Calculated properties

Formula  Symmetry  Case  Method  Remark  Result  expt.
ordered Hf₀.₅Zr₀.₅Se₂  #166  6 GPa  PBEsol  -  density of states within about 0.2 eV of the Fermi level 0.360 states/eV per atom  -
FeCo₂Ni₂  #139  -  PBEsol  -  density of states within about 0.2 eV of the Fermi level 1.136 states/eV per atom; spin polarisation near the Fermi level -69.08 %; largest spin moment on one atom 2.569 μB  -
AgCu₂Sn  #216  -  PBE  -  density of states within about 0.2 eV of the Fermi level 0.233 states/eV per atom; mean Fermi velocity 11.35 10⁵ m/s  -
Ni₃Al₄  #12  biaxial ε∥ = -1.2%, (100) plane  PBE  -  density of states within about 0.2 eV of the Fermi level 0.481 states/eV per atom  -
NiFe  #221  5 GPa  revPBE  -  density of states within about 0.2 eV of the Fermi level 1.542 states/eV per atom; spin polarisation near the Fermi level -81.40 %; largest spin moment on one atom 2.802 μB  NiFe (alloy, Fm-3m) at ambient pressure: ordered moment 2.6 μB (for Fe, neutron diffuse scattering)
Cr₂Te₃  #148  biaxial ε∥ = -1%, (112̄0) plane  PBEsol  -  density of states within about 0.2 eV of the Fermi level 0.373 states/eV per atom; spin polarisation near the Fermi level 61.41 %; largest spin moment on one atom 2.966 μB; energy relative to the unstrained cell 1.444 meV/atom; mean in-plane stress, positive in tension -0.930 GPa  unstrained Cr2Te3 (trigonal, Cr-deficient NiAs-type, P-31c): ordered moment 2.6 μB (for Cr, neutron diffraction)
Ta₂WMo₂  #69  +1.6% uniaxial deformation along [001]  PBEsol  -  density of states within about 0.2 eV of the Fermi level 0.552 states/eV per atom; energy relative to the unstrained cell 3.218 meV/atom; uniaxial stress, positive in tension 3.965 GPa  -
SrAl₂PbO₆  #123  6 GPa  PBEsol  -  density of states within about 0.2 eV of the Fermi level 0.505 states/eV per atom  -
VSbCl  P3m1  on the lattice of TaSbCl  PBE+D3(BJ)  doubtful  density of states within about 0.2 eV of the Fermi level 0.496 states/eV per atom; spin polarisation near the Fermi level -1.90 %  -
PdAuBi8  C222  -2% biaxial strain in the (100) plane  TPSS  -  density of states within about 0.2 eV of the Fermi level 0.584 states/eV per atom  -
NiAs-type PtBi  -  1.5 GPa  rev-vdW-DF2  -  density of states within about 0.2 eV of the Fermi level 0.479 states/eV per atom; mean Fermi velocity 8.774 10⁵ m/s  -
fct FePt  -  -  WC  -  density of states within about 0.2 eV of the Fermi level 0.638 states/eV per atom; mean Fermi velocity 5.086 10⁵ m/s; spin polarisation near the Fermi level -36.25 %; largest spin moment on one atom 2.822 μB  ordered moment 2.8 μB (for Fe, by neutron diffraction, on a bulk sample)
TiMoS₂Se₂  #156  -  optB88-vdW  doubtful  density of states within about 0.2 eV of the Fermi level 0.201 states/eV per atom  -
EuGe2-type CaSi₂  -  biaxial ε∥ = -2.25%, (112̄0) plane  PBEsol  -  density of states within about 0.2 eV of the Fermi level 0.219 states/eV per atom; mean Fermi velocity 6.456 10⁵ m/s; mean in-plane stress, positive in tension -2.508 GPa  -
rutile-type RuO₂  -  biaxial ε∥ = +2.4%, (001) plane  r2SCAN+rVV10  -  density of states within about 0.2 eV of the Fermi level 0.579 states/eV per atom  -
NbWCP  #51  -  r2SCAN  -  density of states within about 0.2 eV of the Fermi level 0.467 states/eV per atom  -
Ti₃MoSi₄  #6  -  LDA  -  density of states within about 0.2 eV of the Fermi level 0.598 states/eV per atom  -
RuCo2PtAl4  Cmmm  -1.5% biaxial strain in the (001) plane  revPBE  -  density of states within about 0.2 eV of the Fermi level 0.318 states/eV per atom  -
LiAgPtSn  #216  -  LDA  -  density of states within about 0.2 eV of the Fermi level 0.303 states/eV per atom; mean Fermi velocity 10.59 10⁵ m/s; shear modulus (Hill average) 24.28 GPa; Young's modulus (Hill average) 68.45 GPa; elastic constant C11 130.8 GPa; elastic constant C12 123.7 GPa  -
A15 Mo₃Al  -  biaxial ε∥ = +1.2%, (001) plane  LDA (VWN)  -  density of states within about 0.2 eV of the Fermi level 0.456 states/eV per atom  -
TiWTaC₃  #156  biaxial ε∥ = -1%, (0001) plane  PBEsol  -  density of states within about 0.2 eV of the Fermi level 0.343 states/eV per atom; energy relative to the unstrained cell 3.877 meV/atom; mean in-plane stress, positive in tension -5.981 GPa  -
InVS₂Se₂  #8  +1.5% uniaxial deformation along [001]  LDA  -  density of states within about 0.2 eV of the Fermi level 0.324 states/eV per atom; spin polarisation near the Fermi level 52.77 %; largest spin moment on one atom 2.012 μB  -
CuSnO₃  #155  -  PBEsol  -  density of states within about 0.2 eV of the Fermi level 0.505 states/eV per atom; spin polarisation near the Fermi level -96.69 %; largest spin moment on one atom 0.618 μB  -
AgPtCu  #156  -  PBEsol  -  density of states within about 0.2 eV of the Fermi level 0.361 states/eV per atom; mean Fermi velocity 8.479 10⁵ m/s  -
HfTa₂O₆  #164  lattice fixed to that of HfZr₂O₆  r2SCAN  -  density of states within about 0.2 eV of the Fermi level 0.412 states/eV per atom  -
CoS  #129  -  LDA (VWN)  -  density of states within about 0.2 eV of the Fermi level 1.072 states/eV per atom; mean Fermi velocity 2.455 10⁵ m/s; spin polarisation near the Fermi level 7.69 %; largest spin moment on one atom 0.122 μB  -
FeAl  #221  -  r2SCAN  -  density of states within about 0.2 eV of the Fermi level 1.313 states/eV per atom; spin polarisation near the Fermi level -76.38 %; largest spin moment on one atom 2.215 μB  ordered moment 0 μB (for Fe)
Sr2NbTiO6  P4/mmm  -  r2SCAN  -  density of states within about 0.2 eV of the Fermi level 0.204 states/eV per atom  -
SrPbRu₂O₆  #121  (001) plane strained biaxially by +1%, remaining dimensions unchanged  PBE  -  density of states within about 0.2 eV of the Fermi level 0.483 states/eV per atom; spin polarisation near the Fermi level -35.61 %; largest spin moment on one atom 1.002 μB; energy relative to the unstrained cell 2.587 meV/atom; mean in-plane stress, positive in tension 3.442 GPa  -
Mn₂CoNiGe₂  #187  -  LDA  -  density of states within about 0.2 eV of the Fermi level 0.845 states/eV per atom; spin polarisation near the Fermi level -16.98 %; largest spin moment on one atom 2.289 μB  -
InS  #186  -  PBE  doubtful  density of states within about 0.2 eV of the Fermi level 0.506 states/eV per atom; mean Fermi velocity 5.217 10⁵ m/s  -
ε-Ag3Sn  Pmmn  +1.6% biaxial strain in the (001) plane  PBEsol+SOC  doubtful: the k-mesh, or the interpolation on it, may be too coarse  density of states within about 0.2 eV of the Fermi level 0.250 states/eV per atom  -